Computed values

ruthenium nickel germanide RuNiGe₄ (I4/mcm, No. 140), substitutional Ga on the Ge site (GaGe), doped with 12.5% gallium by PBEsol → DOS near EF (about ±0.4 eV) 0.414 states/eV per atom
AgBSe₂ (I4̄2d, No. 122), (110) face, film 4.0 angstroms in thickness by r2SCAN+D3(BJ)-ATM → theoretical band gap 2.6 eV
Na2UTe2O10 (C2/m), neutral O vacancy (site 4 of 5), 30-atom cell by r2SCAN → theoretical width of the largest electronic gap close to EF 1.784 eV, theoretical energy gap between occupied and unoccupied states 1.784 eV
Cd3Hg4ZnS8 (Pm), neutral Cu interstitial, 32-atom cell by HSE06 → theoretical width of the largest electronic gap close to EF 1.183 eV, theoretical energy gap between occupied and unoccupied states 0.000 eV
In₂NP (P3m1, No. 156), substitutional O on the N site (ON) (site 2 of 4), 1/12 substitution by HSE06 → theoretical energy gap between occupied and unoccupied states 0.000 eV
TiAl3N4 (I4/mmm), (100) surface, 10.3 Å film by optB88-vdW (remark: doubtful: it includes the strain energy of another functional's geometry) → surface energy per unit area 1.5 J/m2
AlInO3 (C2/m) by MACE-MPA-0 (machine-learned potential) → V/N 12 Å^3/atom
intermetallic Ta₃VW₂ (P4/mmm, No. 123), (110) face, film 9.0 angstroms in thickness by PBEsol → electron work function 4.9 eV
GaAl3P2As2 (P3m1) by PBEsol → ΔHf -0.5 eV/atom
intermetallic TiAuAl (F4̄3m, No. 216) by PET-OMAD-S (machine-learned potential) → bulk modulus B 134 GPa
RbAg3Se2 (P-3m1) by AM05 → ΔHf -0.4 eV/atom
indium tantalate (Cmmm, No. 65), neutral Ta vacancy (VTa), 24 atoms per supercell by HSE06 (remark: doubtful: the run may have ended in a false, metastable or unconverged electronic or spin state) → theoretical energy gap between occupied and unoccupied states 0.000 eV
intermetallic Ca₃Mg₂Ag (C2/m, No. 12), neutral Mg vacancy (VMg) (next to 2 Ag, 8 Ca and 4 Mg), 36 atoms per supercell by r2SCAN → DOS near EF (about ±0.4 eV) 0.762 states/eV per atom
ThFe4P12 (Im-3), neutral Fe vacancy, 34-atom cell, from the pure elements by PBEsol → defect formation enthalpy ΔHf 5.3 eV
cobalt aluminum silicide Co₄Al₅Si (C2/m, No. 12), (010) face, film 7.9 angstroms in thickness by HSE06 → electron work function 4.7 eV
Al₂SiS (I4̄2d, No. 122), substitutional Zn on the Al site (ZnAl), 1/32 substitution by optB88-vdW → net μ_spin per cell 1 μB, maximum local spin moment 0.204 μB
MgLaCuP2 (P3m1) by mBEEF → effective mass of electrons 0.58 mₑ
Ti₄AuSiN₂ (P6̄m2, No. 187) by PBEsol → DOS near EF (about ±0.4 eV) 0.497 states/eV per atom
CdZnO2 (P-4m2), neutral O vacancy (next to 4 Cd), 32-atom cell by B1WC → theoretical width of the largest electronic gap close to EF 1.869 eV, theoretical energy gap between occupied and unoccupied states 1.869 eV
titanium cobalt silicide TiCo₂Si (Fm3̄m, No. 225) by PBEsol → a 5.681 Å, density 7.022 g/cm3, nearest-neighbor distance averaged over all atoms 2.460 Å, average distance d_avg from Ti to the 8 nearest atoms 2.460 Å; vs lab value: a = 5.77 Å
intermetallic PdNi₂Sn₄ (C2/m, No. 12), (001) face, film 10.1 angstroms in thickness by SG4 → DOS near EF (about ±0.2 eV) 0.584 states/eV per atom
sodium manganese titanium sulfide Na₂MnTiS₄ (P2/m, No. 10), substitutional Fe on the Mn site (FeMn), 1/4 substitution by HSE06 → maximum local spin moment 4.455 μB
magnesium gallium telluride MgGa₂Te₄ (R3̄m, No. 166), 2D slab, 2L by HISS → theoretical lowest direct band-gap energy E_dir 1.105 eV
YZnAsO (R3̄m, No. 166), (112̄0) face, film 3.9 angstroms in thickness by PBEsol → valence band maximum below the vacuum level 4.8 eV